| crystal | symmetry | case | functional | cell volume per atom [Å³ per atom] | lab value |
|---|---|---|---|---|---|
| ScCu₄In | F4̄3m | - | PET-OMAD-S (machine-learned potential) | 14.1 | - |
| TiMo₃ | Immm | - | AM05 | 15.2 | - |
| Ca₄Sn₆AlZn | P1 | - | PET-OMat-S (machine-learned potential) | 27.0 | - |
| tetragonal SrC2 | I4/mmm | +2.4% biaxial strain in the (110) plane | SevenNet-l3i5 (machine-learned potential) | 20.0 | unstrained SrC2 (I4/mmm): volume = 19.09 Å³/atom (diffraction) |
| Ga₂AlIn₄P₇ | Imm2 | - | r²SCAN | 23.3 | - |
| MnFe2Co3 | P4/mmm | +2.4% biaxial strain in the (110) plane | MEAM (force field) | 11.9 | - |
| CaCuO2 | P4/mmm | -2% uniaxial strain along [100] | r²SCAN | 11.5 | - |
| LiCa₂AgBr₆ | R3 | uniaxial [11̄00] strain of +4.5% | PBEsol | 28.0 | - |
| K₅InO₂S | P4/mmm | - | SCAN+rVV10 | 28.2 | - |
| LaPtGe₃ | I4mm | - | HSE06 | 20.2 | - |
| ordered In₀.₅Ga₀.₂₅Al₀.₂₅Sb₀.₇₅As₀.₂₅ | P1 | -2% (001) biaxial strain | PBEsol | 29.3 | - |
| Na₂MgZrTe₄ | P2/m | - | MS0 | 29.0 | - |